At the PBEsol level, H1 Zr1 (space group Pm-3, No. 200) shows a mean atomic volume of 12.0 Å3/atom. Experiment gives H1 Zr1 (P42/mmc) a volume of 13.01 Å³/atom (diffraction).

At the r2SCAN+U level, LiFe3O4 (space group P1) shows a max. atomic moment of 3.95 μB, a saturation magnetisation μ_0M_s of 0.75 T and a min(E_non-FM) − EFM of -43 meV per magnetic atom.

According to HSE06, Rb3LaBi2 (space group Ibam) has a theoretical Eg (direct) of 1.00 eV.

According to HSE06, VO2 (space group Pbcn) has an Eg (HSE06) of 1.93 eV. Experiment gives VO2 (phase not stated) an optical gap of 0.6 eV (threshold of d-d transitions, semiconducting phase, optical absorption).

At the r2SCAN+U level, V4O7F6 (space group R3) shows an E_form of -2.51 eV atom⁻¹.

At the PBE level, Cs2NaMn3F12 (space group R-3) shows an E_form of -2.65 eV atom⁻¹.

At the r2SCAN+U level, Br6 K2 W1 (space group P2_1/c, No. 14) shows an E_form of -1.25 eV atom⁻¹. Measurements on Br6 K2 W1 (phase not stated) find a formation enthalpy of -1085 kJ/mol (single crystal, 298 K).

At the r²SCAN level, Ag2 Mg1 Tm1 Zn2 (space group C222_1, No. 20) shows an E_form of -0.26 eV atom⁻¹.